{"formula": "cubic CaMg₂", "sg": "Fd-3m, #227", "xc": "r2SCAN meta-GGA", "net magnetic moment [μB/atom]": 0.00}
{"formula": "hexagonal VAs", "sg": "P6₃/mmc, #194", "xc": "r²SCAN+rVV10", "volume [Å³/atom]": 16.1}
{"formula": "tetragonal ZrBe₂Ge₂", "sg": "I4/mmm, #139", "xc": "DFT (PBE)", "volume [Å³/atom]": 14.6}
{"formula": "rhombohedral Tl₄BSe₃Cl", "sg": "R3m, #160", "xc": "r2SCAN meta-GGA", "formation energy [eV/atom]": -0.54}
{"formula": "orthorhombic ordered Rb₀.₂₅Na₀.₇₅MgF₃", "sg": "Pmc2₁, #26", "xc": "r2SCAN meta-GGA", "density [g/cm³]": 3.35, "energy above competing phases [meV/atom]": 21, "cohesive energy [eV/atom]": 4.57}
{"formula": "monoclinic LiAl₂Se₃I", "sg": "Cm, #8", "xc": "r²SCAN+rVV10", "density [g/cm³]": 3.84, "energy above competing phases [meV/atom]": 17, "cohesive energy [eV/atom]": 3.75}
{"formula": "NaZn2ScO4", "sg": "R-3m", "case": "temperature: 300, carriers: electrons, doping: 19", "xc": "r2SCAN meta-GGA", "mobility of electrons at 300 K by AMSET along the second-best axis [cm²/(V s)]": 159, "share of polar phonons in the pure crystal's scattering of electrons at 300 K [%]": 98, "rate at which polar phonons scatter electrons in the pure crystal at 300 K [per ps]": 33.7, "mobility with 10¹⁹ electrons per cm³ at 300 K by AMSET [cm²/(V s)]": 110, "conductivity with 10¹⁹ electrons per cm³ at 300 K by AMSET [S/cm]": 176, "electrons' deformation potential [eV]": 4.4}
{"formula": "Ti2O", "sg": "Pnnm", "xc": "r2SCAN meta-GGA", "formation energy [eV/atom]": -1.97}
{"formula": "inverse perovskite LiBaF₃", "observed": "static permittivity = 11.71 (cubic)", "xc": "r2SCAN meta-GGA", "static dielectric constant": 13.0}
{"formula": "orthorhombic LiGeON", "sg": "Pca2₁, #29", "xc": "PBE0", "volume [Å³/atom]": 10.9}
{"formula": "Bi4O7", "sg": "Pnma", "xc": "r²SCAN+rVV10", "static dielectric constant": 42.8}
{"formula": "Li2ZrCl6", "sg": "P-31m", "xc": "r²SCAN+rVV10", "net magnetic moment [μB/atom]": 0.00}
{"formula": "monoclinic RbAgAu₂Se₂", "sg": "C2/m, #12", "case": "element: Rb", "xc": "r²SCAN+rVV10, harmonic", "root-mean-square displacement of Rb along one axis at 298 K by r2SCAN with dispersion forces [Å]": 0.191}
{"formula": "cubic Sc₂OsIn", "sg": "Fm-3m, #225", "xc": "DFT (PBEsol)", "logarithmic mean energy of the phonons that couple [meV]": 11.5, "product of λ and the phonons' mean square energy [meV²]": 105}
{"formula": "InNb6Se2S6", "sg": "P-3", "xc": "r²SCAN+rVV10", "spin polarisation of the current, negative for the minority spin [%]": 0.0, "root-mean-square Fermi velocity [10⁵ m/s]": 4.89, "lowest plasma frequency of any direction [eV]": 0.38, "resistivity times mean free path [10⁻¹⁶ Ω m²]": 40.1, "resistivity times mean free path, along the best axis [10⁻¹⁶ Ω m²]": 13.6, "highest plasma frequency of any direction [eV]": 4.29}
{"formula": "tetragonal KNa₂TaS₄", "sg": "P-42₁c, #114", "xc": "HSE06 hybrid DFT", "calculated band gap [eV]": 3.35}
{"formula": "cubic NaMoO₃", "sg": "Pm-3m, #221", "xc": "r2SCAN meta-GGA", "remark": "the magnetic order is undecided", "largest atomic moment [μB]": 0.09, "magnetisation [T]": 0.03, "size of the spin polarisation at Fermi level [%]": 5, "lead of parallel spins over the best other order [meV per magnetic atom]": 1}
{"formula": "monoclinic ordered GaBr₁.₅Cl₀.₅", "sg": "Cm, #8", "xc": "HSE06 hybrid DFT", "calculated band gap [eV]": 3.61}
{"formula": "Tl2Mg(CO3)2", "sg": "R-3m", "xc": "HSE06 hybrid DFT", "calculated least direct gap [eV]": 4.89}
{"formula": "tetragonal ordered In₀.₅Ga₀.₅S", "sg": "I4/mcm, #140", "xc": "rev-vdW-DF2", "volume [Å³/atom]": 23.2}
{"formula": "B2 RbH", "observed": "RbH (Fm-3m): volume = 27.50 Å³/atom (diffraction)", "xc": "r2SCAN meta-GGA", "volume [Å³/atom]": 22.8}
{"formula": "elpasolite Rb₂KGaF₆", "xc": "r2SCAN meta-GGA", "net magnetic moment [μB/atom]": 0.00}
{"formula": "orthorhombic KSrLaO₃", "sg": "Imm2, #44", "xc": "a learned potential, harmonic, on a structure that the potential relaxed and DFT didn't", "lowest optical phonon at Γ (negative if imaginary) by a learned potential [cm⁻¹]": 102, "highest phonon at Γ without the LO shift by a learned potential [cm⁻¹]": 423, "lowest phonon among the waves that double the cell (negative if imaginary) by a learned potential [cm⁻¹]": 53, "most imaginary phonon (negative, or 0 if there is none) by a learned potential [cm⁻¹]": 0, "top of the phonon spectrum by a learned potential [cm⁻¹]": 495, "mean phonon frequency by a learned potential [cm⁻¹]": 229}
{"formula": "orthorhombic Y₂RhGeH₃", "sg": "Amm2, #38", "xc": "r2SCAN meta-GGA", "formation energy [eV/atom]": -0.72}